First-principles data

orthorhombic MgPd5 (space group Cmmm); PET-MAD-S 1.6 (machine-learned potential); volume per atom 15.0 Å3/atom
trigonal SnSi6C (space group P3m1); PBEsol; volume per atom 19.0 Å3/atom
hexagonal MgAgZn (space group P-6m2); vdW-DF3-opt2; volume per atom 17.3 Å3/atom
InGa2N2As (space group Imm2), +1.5% biaxial strain in the (001) plane; MS-PBEl; volume per atom 16.4 Å3/atom
tetragonal SrCo2As2 (space group I4/mmm); PET-OMat-S (machine-learned potential); volume per atom 18.3 Å3/atom
HfNbCu (space group P4/nmm); PET-MAD-S 1.6 (machine-learned potential); volume per atom 17.1 Å3/atom
tetragonal RbScF2Br2 (space group P4/mmm); r2SCAN; volume per atom 25.3 Å3/atom
YSH (space group P63/mmc); WC; volume per atom 14.7 Å3/atom
trigonal GaSnSb (space group P-3m1); HSE06; volume per atom 31.3 Å3/atom
Al4PSb3 (space group I-42m); vdW-DF2; volume per atom 29.1 Å3/atom
cubic indium mononitride; HSE12s; volume per atom 15.3 Å3/atom [observed: InN (P63mc): volume 15.39 Å³/atom (diffraction)]
orthorhombic scandium oxide bromide (space group Imma); HSE06+D3(BJ); volume per atom 20.0 Å3/atom [observed: ScOBr (Pmmn): volume 20.36 Å³/atom (293 K, diffraction)]
monoclinic CaPdBr5 (space group C2/c); PBEsol; volume per atom 29.2 Å3/atom
trigonal Mg2CdO3 (space group P-3m1), pressure: 6 GPa; vdW-DF3-opt1; volume per atom 10.2 Å3/atom
rhombohedral Sb2S2Te (space group R3m); rVV10; volume per atom 27.8 Å3/atom
monoclinic CsCdInBr2Cl4 (space group C2); LDA+U; volume per atom 32.5 Å3/atom